Simulation summary

Within HSE03, Ba2TaSnO6 [P4/mmm] (at 8 GPa) is found to have a calculated band gap of 0.00 eV.

Sc9HfZr2 [Immm] was studied in HSE06, where its calculated band gap equals 0.00 eV.

Within GW (G0W0@HSE06), chalcopyrite CuGaS2 [I-42d] (-1.5% (001) biaxial strain) is found to have a calculated band gap of 2.16 eV. When unstrained CuGaS2 (chalcopyrite, I-42d) is measured, the band gap is 2.5 eV (298 K, direct).

Within PBEsol, Y10PN [P2/m] is found to have a lattice constant a of 6.288 Å, a lattice constant b of 3.574 Å, a lattice constant c of 14.92 Å, a density of 4.673 g/cm³, a mean distance to the nearest neighbour of 2.985 Å and a β of the conventional cell of 98.30 °.

9R-ZnS [R3m] was studied in r2SCAN+D4, where its lowest optical phonon at the zone centre (negative if imaginary) equals 65.38 cm⁻¹, its mean electronic relative permittivity equals 5.403, its long-wavelength refractive index (mean over directions) equals 2.324 and its birefringence (extraordinary less ordinary index) equals 0.015. In the lab, ZnS (sphalerite, F-43m) shows an electronic permittivity of 5.2. In the lab, ZnS (wurtzite, P63mc) shows a size of the birefringence of 0.02. In the lab, ZnS (zincblende, F-43m) shows a refractive index of 2.25 (at 10600 nm).

Sb2AsS2 [C2/m] (at 1 GPa) was studied in LDA, where its calculated band gap equals 0.00 eV.

Within vdW-DF3-opt2, ordered In0.5Al0.5Sb0.25As0.75 [P-4m2] (+1.5% axial strain in the [001] direction) is found to have an energy relative to the unstrained cell of 0.941 meV/atom and a uniaxial stress, positive in tension of 0.764 GPa.

Within PBEsol+D3(BJ), ordered Zn2AsI0.5Br0.5 [I-4] (+1.6% (100) biaxial strain) is found to have a calculated band gap of 1.07 eV.

Within LDA, wakefieldite (YVO4) is found to have a volume of 12.8 Å³/atom. As measured, it has a volume of 13.28 Å³/atom (diffraction).

Within PBEsol, Fr2RhF5 [P4/mmm] is found to have a formation energy of -2.17 eV/atom.

Within r2SCAN, CaLiBi [I4/mmm] (constrained to the CaMgBi lattice) (remark: without LO-TO splitting) is found to have a highest zone-center phonon frequency of 286 cm-1.

BaCuP [I41md] was studied in r2SCAN, where its mean electron effective mass equals 0.16 m_e.

CdIn2PbCl6 [R3] was studied in r2SCAN, where its formation energy equals -1.19 eV/atom.

Within r2SCAN, YScCO [P63mc] is found to have a static dielectric constant of 21.0.

Mg2LaInSi [I4mm] was studied in TASK, where its density of states within about 0.2 eV of the Fermi level equals 0.482 states/eV per atom.

NaAgLiSb [P63mc] was studied in vdW-DF3-opt1, where its calculated band gap equals 0.00 eV.

Sc2HfN3 [P-3m1] was studied in PBEsol+SOC, where its density of states within about 0.2 eV of the Fermi level equals 0.180 states/eV per atom.

Within LDA, HfTaNbC3 [Imm2] (uniaxially strained by -1.5% along [100], zero transverse strain) is found to have a calculated band gap of 0.00 eV.

Within HSE06, ordered Ta0.5Nb2.5Co [I4/mmm] is found to have a volume of 15.9 Å³/atom.

Mg4P2O [I4/mmm] was studied in LDA, where its bulk modulus equals 93 GPa.

Within PET-OMat-S (machine-learned potential), CaO2 [Cmcm] (on the lattice of SrO2) is found to have a lowest optical phonon at the zone centre (negative if imaginary) of 70.55 cm⁻¹.

Within r2SCAN, CaHgZnS3 [P3m1] is found to have a density of 4.393 g/cm³, a mean distance to the nearest neighbour of 2.473 Å, a lattice constant a of 4.130 Å, a lattice constant c of 10.29 Å and a mean distance from the Ca site to its 4 nearest neighbours of 2.662 Å.

Within GLLB-SC, ordered CaGeTe1.5Se0.5 [Pm] is found to have a mean electron effective mass of 0.25 m_e.

Pt4Au [I4/m] was studied in r2SCAN, where its lattice constant a equals 6.349 Å, its lattice constant c equals 3.896 Å, its density equals 20.66 g/cm³, its mean distance to the nearest neighbour equals 2.783 Å and its mean distance from Au to its 12 nearest neighbours equals 2.816 Å.

Within rigid-ion Morse (force field), orthorhombic tridymite (SiO2) [C2221] (-1% (100) biaxial strain) is found to have a volume of 14.8 Å³/atom. As measured, unstrained SiO2 (C2221) has a volume of 15.08 Å³/atom (diffraction).

Within vdW-DF-C09, SrCu [R-3m] is found to have a volume of 29.0 Å³/atom.

Within MACE-MPA-0 (machine-learned potential), TaAg2Al3 [P4mm] (remark: doubtful: the cell is unstable against strain in DFT) is found to have a bulk modulus of 110 GPa.

Within r2SCAN+D3(BJ), ZrPt2S2Se4 [P3m1] is found to have a lattice constant a of 3.688 Å, a lattice constant c of 16.51 Å, a density of 7.357 g/cm³ and a mean distance to the nearest neighbour of 2.518 Å.

YSc5Se3S3 [Cm] was studied in r2SCAN, where its density equals 4.549 g/cm³, its mean distance to the nearest neighbour equals 2.629 Å, its lattice constant a equals 6.452 Å, its lattice constant b equals 11.18 Å, its lattice constant c equals 6.893 Å and its β of the conventional cell equals 108.2 °.

W2MnRu [Fm-3m] was studied in WC, where its net magnetic moment equals 0.37 μB/atom.

Within r2SCAN, Fe2CoNi [F222] is found to have a net magnetic moment of 2.04 μB/atom.

Within Stillinger-Weber (force field), Cd3HgZn2Te6 [Cm] (+3% (100) biaxial strain) (remark: without LO-TO splitting) is found to have a highest zone-center phonon frequency of 255 cm-1.